Q: What does PBEsol give for B3AlP3As (space group Amm2) (at 1.5 GPa)?
A: The frequency of the lowest Γ-point optical mode (negative values denote imaginary frequencies) is 45.88 cm⁻¹.

In experiments on KNi2Se2 (I4/mmm), a = 3.904, c = 13.443 Å (diffraction).
Task: estimate the PBEsol result for KNi2Se2 (space group I4/mmm).
Answer: lattice parameter a 3.873 Å, c 12.80 Å, mass per unit volume 5.440 g cm⁻³, avg. NN distance rNN 2.539 Å, shortest center-to-vertex distance in the Ni coordination polyhedron 2.344 Å and maximum first-shell Ni–neighbour separation r_max 2.344 Å

Measurements on unstrained BeS (F-43m) find a band gap of 5.5 eV.
Task: estimate the r2SCAN result for wurtzite beryllium sulfide (under biaxial strain of -0.75% in the (11-20) plane).
Answer: calculated band gap 4.06 eV

Task: estimate the LDA (VWN) result for Ir2Pt (space group Immm).
Answer: DOS near EF (about ±0.2 eV) 1.241 states/eV per atom and Fermi-surface average of vF 4.610 10⁵ m/s

Task: estimate the PET-MAD-S 1.6 (machine-learned potential) result for RbSnInBr4Cl2 (space group C2).
Answer: highest phonon frequency at q = 0 for the cell used in the calculation 227.5 cm⁻¹

Q: What does PET-MAD-S 1.6 (machine-learned potential) give for Sn2GeSi2 (space group R-3m) (-1.6% biaxial strain in the (0001) plane) (remark: without LO-TO splitting)?
A: The highest phonon wavenumber at q = 0 (without LO–TO splitting) is 436 cm⁻¹.

Q: What does r2SCAN give for AgZn2InO4 (space group I-42m) (-2% uniaxial strain parallel to [110]) (remark: doubtful: the gap is so narrow that the bands may be crossed or inverted)?
A: The calculated direct band gap is 0.050 eV.

Q: What does PBEsol give for NaInS2 (space group P-3m1)?
A: The electron effective mass is 0.19 m0.

Q: What does PET-OMAD-S (machine-learned potential) give for InAl2GaAs2Sb2 (space group Pm) (under biaxial strain of -1.5% in the (010) plane)?
A: The frequency of the lowest Γ-point optical mode (negative values denote imaginary frequencies) is 34.88 cm⁻¹.

Q: What does HSE06 give for NbPd2Al (space group P4/mmm) (at 6 GPa)?
A: The DOS near EF (about ±0.2 eV) is 0.471 states/eV per atom and the Fermi-surface average of vF is 5.707 10⁵ m/s.

Q: What does PBEsol give for In8P5Sb3 (space group Pm)?
A: The calculated band gap is 0.00 eV.

Q: What does PBEsol give for Al2GaAs3 (space group R3) (remark: doubtful)?
A: The ε∞ (isotropic average) is 10.61 and the direction-averaged n(0) is 3.257.

Task: estimate the DD-RSH-CAM result for NbFeP (space group F-43m) (lattice fixed to that of NbFeAs).
Answer: calculated band gap 1.16 eV

Task: estimate the PBEsol+SOC result for cubic ReO3 (space group Pm-3m) (+0.5% uniaxial strain along [111]).
Answer: DOS near EF (about ±0.2 eV) 0.219 states/eV per atom and Fermi-surface average of vF 8.418 10⁵ m/s

Task: estimate the HSE06+D3(BJ) result for HfSn2S6 (space group R-3).
Answer: frequency of the lowest Γ-point optical mode (negative values denote imaginary frequencies) 37.32 cm⁻¹

In experiments on unstrained Si (Fd-3m), the volume is 20.02 Å³/atom (298 K, diffraction).
Task: estimate the GFN1-xTB (tight binding) result for hexagonal diamond silicon (space group P63/mmc) (under biaxial strain of -1.5% in the (10-10) plane).
Answer: volume per atom 21.6 A^3/atom

Q: What does PBEsol give for B4AsP3 (space group P63mc)?
A: The formation energy is -0.32 eV/atom.

Q: What does SevenNet-0+D3(BJ) (machine-learned potential) give for Zn2SnSiO6 (space group R3)?
A: The C44 is 19.33 GPa, the Voigt-Reuss-Hill Poisson ratio ν_VRH is 0.386, the longitudinal acoustic velocity (polycrystalline average) is 6.067 km s⁻¹, the polycrystalline transverse sound velocity is 2.615 km s⁻¹ and the elastic Debye temperature θD is 403.3 K.

Q: What does HSE06 give for Nb3ZrTi2N6 (space group P4/mmm)?
A: The volume per atom is 10.4 A^3/atom.

Task: estimate the r2SCAN result for CaAuP (space group P63/mmc).
Answer: K0 77 GPa

Q: What does r2SCAN+D3(BJ) give for BiAs3S6 (space group P21/m)?
A: The formation energy is -0.25 eV/atom.

Q: What does rVV10 give for Rb2CaMgAs2 (space group P-4m2)?
A: The volume per atom is 31.6 A^3/atom.

Task: estimate the HSE06 result for Rb2Au2SeTe (space group Amm2).
Answer: lattice parameter a 7.379 Å, lattice constant b 7.151 Å, c 8.536 Å, mass per unit volume 5.689 g cm⁻³, avg. NN distance rNN 2.845 Å and average distance d_avg from Te to the 2 nearest atoms 2.591 Å

Task: estimate the PBEsol+D3(BJ) result for Li3AgI4 (space group I-42m).
Answer: hole effective mass (harmonic mean over directions) 0.887 m0

Task: estimate the evGW0@r2SCAN result for two-layer pseudowollastonite (calcium metasilicate) (space group C2/c) (under biaxial strain of +1% in the (001) plane).
Answer: calculated band gap 7.58 eV

Task: estimate the LDA result for Hf2Mo2C3 (space group I4/mmm) (remark: doubtful: it includes the strain energy of another functional's geometry).
Answer: formation energy -0.56 eV/atom

Q: What does MS0 give for TiIrZnAl (space group F-43m) (under uniaxial strain of -3% in the [111] direction, other dimensions fixed)?
A: The elastic strain energy is 16.56 meV/atom and the σ (uniaxial, tension positive) is -11.75 GPa.

Task: estimate the HSE06 result for TaW3Mo4 (space group Pmmm) (under biaxial strain of -0.75% in the (100) plane) (remark: without LO-TO splitting).
Answer: highest phonon wavenumber at q = 0 (without LO–TO splitting) 283 cm⁻¹

Q: What does r2SCAN give for Ca2PtGaO6 (space group R-3) (external pressure of 12 GPa) (remark: without LO-TO splitting)?
A: The highest phonon wavenumber at q = 0 (without LO–TO splitting) is 813 cm⁻¹.

Task: estimate the RPA@r2SCAN result for NiAu2Sn2 (space group P-6m2).
Answer: formation energy -0.11 eV/atom

Task: estimate the HSE06 result for BaSr2CaSe4 (space group Cmmm).
Answer: calculated direct band gap 2.917 eV

Q: What does r2SCAN give for YIrZn (space group Cmcm)?
A: The DOS near EF (about ±0.2 eV) is 0.438 states/eV per atom, the isotropically averaged Drude plasma energy is 3.807 eV and the bulk resistivity × MFP, directional mean is 17.61 10⁻¹⁶ Ω m².